First-principles data

HISS gives Zn2MgSr (R-3m, rhombohedral) (in the unit cell of SrMgCu2) a mean density of states in a window of roughly ±0.2 eV centred on EF of 0.422 states/eV per atom and a mean carrier speed at the Fermi energy of 6.456 10⁵ m/s.
revTPSS gives LaNi4Cu (F-43m) a mean density of states in a window of roughly ±0.2 eV centred on EF of 1.073 states/eV per atom.
DFT-r2SCAN predicts that Al4AgNi2Ru (P4/mmm, tetragonal) has a mean density of states in a window of roughly ±0.2 eV centred on EF of 0.458 states/eV per atom.
rMS-RPBEl predicts that fcc iridium (Fm-3m, cubic) (uniaxial [110] strain of +0.8%) has a mean density of states in a window of roughly ±0.2 eV centred on EF of 0.875 states/eV per atom, a mean carrier speed at the Fermi energy of 8.104 10⁵ m/s, a ħω_p (directional average) of 10.71 eV, a product of resistivity and electron mean free path, averaged over directions of 3.727 10⁻¹⁶ Ω m², a strain energy of 1.760 meV atom⁻¹ and a uniaxial stress (tension positive) of 5.027 GPa. When Ir (Fm-3m) is measured, the product of resistivity and mean free path is 3.8 10⁻¹⁶ Ω m² (film, 295 K, by Fuchs' model, Fuchs-Sondheimer fit of resistivity against thickness).
DFT-PBEsol gives LaTiAs2 (R-3m) a mean density of states in a window of roughly ±0.2 eV centred on EF of 0.614 states/eV per atom, a mean carrier speed at the Fermi energy of 3.716 10⁵ m/s, a Hill-averaged shear modulus GH of 50.02 GPa, an aggregate Young's modulus Y (VRH) of 127.6 GPa, a stiffness matrix element C11 of 152.4 GPa and a stiffness matrix element C12 of 49.64 GPa.
optB88-vdW predicts that HfIr3 (Pm-3m) has a mean density of states in a window of roughly ±0.2 eV centred on EF of 0.742 states/eV per atom and a mean carrier speed at the Fermi energy of 4.804 10⁵ m/s.
DFT-r2SCAN gives MoVSi3Ge (Cm, monoclinic) a mean density of states in a window of roughly ±0.2 eV centred on EF of 0.340 states/eV per atom.
TPSS gives CrHfSi2C4 (P3m1, trigonal) a mean density of states in a window of roughly ±0.2 eV centred on EF of 0.144 states/eV per atom, a spin polarization near the Fermi level of 8.00 % and a maximum spin magnetic moment on a single atom of 1.931 μB.
AM05 predicts that TaWS3Te (P3m1) (+2% uniaxial strain along [1-100]) has a mean density of states in a window of roughly ±0.2 eV centred on EF of 0.437 states/eV per atom.
SG4 predicts that AuPtCaSr (F-43m, cubic) has a mean density of states in a window of roughly ±0.2 eV centred on EF of 0.482 states/eV per atom and a mean carrier speed at the Fermi energy of 6.867 10⁵ m/s.
DFT (LDA) predicts that MnSeF (P3m1) (+1.5% shear strain between [11-20] and [1-100]) has a mean density of states in a window of roughly ±0.2 eV centred on EF of 0.437 states/eV per atom, a mean carrier speed at the Fermi energy of 2.649 10⁵ m/s, a spin polarization near the Fermi level of 64.82 %, a maximum spin magnetic moment on a single atom of 3.823 μB, a strain energy of 0.288 meV atom⁻¹ and a shearing stress (τ) of 0.376 GPa.
DFT-r2SCAN gives SnScMg2 (P4/mmm, tetragonal) (-1.2% (001) biaxial strain) a mean density of states in a window of roughly ±0.2 eV centred on EF of 0.344 states/eV per atom, a mean carrier speed at the Fermi energy of 6.896 10⁵ m/s, a strain energy of 2.969 meV atom⁻¹ and a mean in-plane stress σ∥ (positive = tensile) of -1.890 GPa.
OFR2 predicts that Al4CuW (I4/mmm, tetragonal) has a mean density of states in a window of roughly ±0.2 eV centred on EF of 0.146 states/eV per atom.
DFT-PBEsol predicts that Rh7V (Fm-3m, cubic) has a mean density of states in a window of roughly ±0.2 eV centred on EF of 0.947 states/eV per atom.
SCAN predicts that Hf2CSb (P63/mmc, hexagonal) has a mean density of states in a window of roughly ±0.2 eV centred on EF of 0.424 states/eV per atom.
DFT-r2SCAN predicts that AgNiTe2 (R-3m) has a mean density of states in a window of roughly ±0.2 eV centred on EF of 0.591 states/eV per atom, a mean carrier speed at the Fermi energy of 5.561 10⁵ m/s, a ħω_p (directional average) of 5.401 eV, a ħω_p,ab of 5.791 eV, a Drude ħω_p (c-axis component) of 4.520 eV and a product of resistivity and electron mean free path, averaged over directions of 11.16 10⁻¹⁶ Ω m².